Compound; Symmetry; System; Functional; Result; experimental value
CsGeSiH; P3m1, no. 156; -; DFT-HSE06; calculated lowest direct bandgap 1.92 eV; -
LiCoGa2; Fm-3m; -; DFT-r2SCAN; volume 12 Å³/atom; -
Sn3RhBa; I4mm, no. 107; -; DFT-r2SCAN; "density 7.44 g/cm³; energy above the convex hull of competing phases -22 meV atom⁻¹; cohesive energy per atom 4.10 eV atom⁻¹; total DOS at the Fermi energy 0.37 per eV per atom"; -
Hf4ON4; I4/m, no. 87; wavelength: 633, thickness: 10; DFT-r2SCAN; "plasma energy (minimum over polarisation directions) 3.73 eV; second-highest principal plasma energy divided by the highest 0.54; optical transmission window width above the lowest-energy plasmon 0.12 eV; reflectivity at 633 nm 60 %; −ε_1/ε_2 at 633 nm 0.36; lightness L* 76"; -
OsRe; Pnma, no. 62; -; DFT-r2SCAN; "density 21.82 g/cm³; energy above the convex hull of competing phases 8 meV atom⁻¹; cohesive energy per atom 7.93 eV atom⁻¹; total DOS at the Fermi energy 0.63 per eV per atom"; -
RuLaSiH; P4/nmm, no. 129; -; DFT-PBEsol; "electron-phonon resistivity at 300 K along the direction of highest conductivity 47.56 μΩ cm; maximum-to-minimum directional resistivity ratio 1.07; phonon-limited electrical resistivity at 77 K from the Ziman formula 7.57 μΩ cm; phonon-limited TCR at 300 K 0.39 % per K; Drude relaxation time at 300 K 15.7 fs; PBEsol plasma energy 2.53 eV"; -
Zn2MgLi3N3; Imm2, no. 44; -; DFT-HSE06; magnetic moment 0.0 μB per atom; -
Zn2Ni2Ca; I4/mmm, no. 139; -; DFT-r2SCAN; "density 5.93 g/cm³; cohesive energy per atom 3.05 eV atom⁻¹; total DOS at the Fermi energy 0.429 per eV per atom"; -
GaErCa; Pnma, no. 62; -; r2SCAN, quasi-harmonic to first order; "r2SCAN-calculated average linear thermal expansivity at T = 300 K 13.5 ppm/°C; mean α_L (r²SCAN, 300–1000 K) 14.1 ppm/°C; mode-averaged Grüneisen parameter at 300 K calculated with the r²SCAN functional 0.97; isochoric temperature derivative of pressure at 300 K from r2SCAN 1.44 MPa/K"; -
HgNbVO6; Cm; -; r2SCAN+D4; "density 6.34 g/cm³; energy above the convex hull of competing phases 23 meV atom⁻¹"; -
(30-32) CdAgY surface; P-62m, no. 189; -; DFT-PBEsol; electron work function 3.6 eV; -
monoclinic nickel tungstate; -; -; r2SCAN+U; "highest magnetic moment on any atom 1.70 μB; net magnetization 0.00 T; energy of the lowest non-ferromagnetic order relative to the ferromagnetic state -8 meV per magnetic atom"; ordered moment = 2.25 μB (for Ni, by neutron diffraction, on a single crystal)
CrB-type VB; Cmcm; -; DFT-PBE; volume 9 Å³/atom; volume = 9.16 Å³/atom (295 K, diffraction)
LiP4; C2/m, no. 12; temperature: 300; Boltzmann equation in PET-MAD, on a structure that the potential relaxed and DFT didn't; "relative coherence contribution to the lattice thermal conductivity at 300 K (BTE, machine-learned potential) 2 %; four-phonon scattering fraction for heat-carrying phonons at 300 K (BTE, MLIP) 21 %; Λ_50 at 300 K (phonon BTE, MLIP) 40.2 nm"; -
Lu4Nb3VO16; P1; -; r2SCAN+rVV10; volume 12 Å³/atom; -
K3BH4Cl2; I-4m2, no. 119; -; r2SCAN+rVV10; volume 19 Å³/atom; -